Computed values

| Crystal | Symmetry | System | Method | Remark | Result | observed |
|---|---|---|---|---|---|---|
| calcium titanium copper germanide (CaTiCu2Ge) | I-4m2 | - | PET-OMat-S (machine-learned potential) | without LO-TO splitting | highest Γ-point phonon frequency 239 cm-1 | - |
| titanium palladium antimonide (Ti6PdSb) | Pm-3 | - | DFT (PBEsol) | - | ν_VRH 0.297; longitudinal sound speed in the polycrystalline material 5.839 km/s; polycrystalline shear wave velocity 3.136 km/s; θ_D^el 411.2 K | - |
| Al7P2As3Sb2 | R3m | under biaxial strain of +1.5% in the (10-10) plane | DFT (r2SCAN) | - | c 71.09 Å; ρ 3.490 g cm⁻³; mean NN distance 2.478 Å; shortest center-to-vertex distance in the P coordination polyhedron 2.396 Å; largest P–ligand distance in the first coordination shell 2.476 Å; lattice strain Δd/d_0 of the (10-10) planes -0.906 % | - |
| Ca2CuZnO4 | P4/mmm | - | DFT (PBEsol) | without LO-TO splitting | highest Γ-point phonon frequency 771 cm-1 | - |
| CsBe4As3 | P4/mmm | - | PET-OMAD-S (machine-learned potential) | - | stiffness matrix element C44 33.74 GPa; ν_VRH 0.217; longitudinal sound speed in the polycrystalline material 4.606 km/s; polycrystalline shear wave velocity 2.770 km/s; θ_D^el 347.2 K | - |
| V4GaGeC2 | P-6m2 | - | PET-OMat-S (machine-learned potential) | without LO-TO splitting | highest Γ-point phonon frequency 671 cm-1 | - |
| hafnium zirconium titanium sulfide (HfZrTiS6) | P312 | - | rVV10 | - | CBM effective mass 0.71 mₑ | - |
| B2 NiMn | Pm-3m | - | hybrid DFT (HSE06) | - | mean atomic volume 13 Å^3/atom | volume = 13.23 Å³/atom (diffraction) |
| gallium aluminum nitride (GaAl3N4) | P-4m2 | under biaxial strain of +1% in the (100) plane | GW (G0W0 from r²SCAN) | - | calculated minimum direct band gap 4.798 eV | GaAl3N4 (alloy, P63mc): band gap = 5.2 eV (film, doped, 295 K, photoluminescence) |
| W6B3C | Amm2 | - | DFT (r2SCAN) | - | lowest zone-center optical phonon frequency (negative if imaginary) 73.60 cm-1 | - |
| copper sulfide (Cu2S3) | Fdd2 | - | DFT (PBEsol) | - | CBM effective mass 0.49 mₑ | - |
| cobalt silicide (CoSi2) | P4/mmm | - | hybrid DFT (HSE06) | - | lowest zone-center optical phonon frequency (negative if imaginary) 212.2 cm-1 | - |
| Ti2GeN | R-3m | - | DFT (PBEsol) | without LO-TO splitting | highest Γ-point phonon frequency 620 cm-1 | - |
| rubidium beryllium oxide (Rb2BeO2) | I4/mmm | - | DFT (r2SCAN) | without LO-TO splitting | highest Γ-point phonon frequency 1461 cm-1 | - |
| Cs3WO3F3 | R3 | - | DFT (r2SCAN) | doubtful | CBM effective mass 3.32 mₑ | - |
| MgAs4O8 | P-1 | - | DFT (PBEsol) | - | Hill-averaged shear modulus G_H 21.17 GPa; isotropic Young's modulus in the Voigt–Reuss–Hill (VRH) scheme 51.16 GPa; ν_VRH 0.208; longitudinal sound speed in the polycrystalline material 3.765 km/s; polycrystalline shear wave velocity 2.285 km/s | - |
| calcium copper silicide (CaCu2Si) | R-3m | - | DFT (r2SCAN) | - | ΔE_f -0.3 eV per atom | - |
| RbICl2 | P63/mmc | on the lattice of KICl2 | SCAN+rVV10 | - | calculated minimum direct band gap 2.439 eV | - |
| MnCo2Pd | P4mm | at 9 GPa | DFT (r2SCAN) | - | mean atomic volume 12 Å^3/atom | - |
| indium aluminum phosphide (In5AlP6) | R3 | - | PBE0 | - | calculated band gap 2.5 eV | - |
| sodium indium telluride (NaInTe2) | C2 | - | DFT (r2SCAN) | - | mean distance d_avg of the 2 nearest atoms from the Te site 2.822 Å | - |
| yttrium platinum antimonide (YPtSb) | F-43m | - | GW (G0W0 from PBE) | - | calculated band gap 0.7 eV | band gap = 0.16 eV (high-temperature resistivity) |
| intermetallic ZrTa2Ru | P4mm | - | optPBE-vdW | - | ΔE_f -0.3 eV per atom | - |
| Cd3Zn3SeTe5 | P3m1 | - | DFT (r2SCAN) | - | CBM effective mass 0.13 mₑ | - |